[HSE06@PBE] ordered In0.5Ga1.5O3 (space group R3), (0001) biaxial strain, ε = +2%: computed Eg (direct) = 3.871 eV [experimental value: In0.5Ga1.5O3 (alloy, monoclinic beta-Ga2O3 type (dominant), C2/m): band gap = 4.55 eV (film)]
[DFT-PBE] Pb4S3Se (space group Fmmm): atomic volume = 27.7 Å³/atom
[HSE03] ordered Ba0.5Sr0.5Hf0.5Ti0.5O3 (space group Pmmm), (100) biaxial strain, ε = -1%: computed bandgap = 3.74 eV
[LAK] ordered Ba0.5Sr0.5O (space group R-3m), under +1.5% shear between [0001] and [11-20]: computed Eg (direct) = 2.890 eV
[MACE-MPA-0 (machine-learned potential)] Li2PtPdZn4 (space group R-3m): shear modulus (VRH average) = 23.12 GPa, VRH-averaged elastic modulus E = 63.91 GPa, C11 = 154.6 GPa, C12 = 68.56 GPa, C13 = 47.83 GPa, C33 = 175.1 GPa
[PET-OMat-S+D3(BJ) (machine-learned potential)] ordered W0.2Mo0.8S2 (space group Cm), (100) biaxial strain, ε = +2%: atomic volume = 18.0 Å³/atom
[PET-MAD-S 1.6 (machine-learned potential)] MnP-type PdSi: atomic volume = 14.7 Å³/atom [experimental value: volume = 14.51 Å³/atom (diffraction)]
[DFT-PBE] PbSnS3 (space group Pnma): atomic volume = 25.2 Å³/atom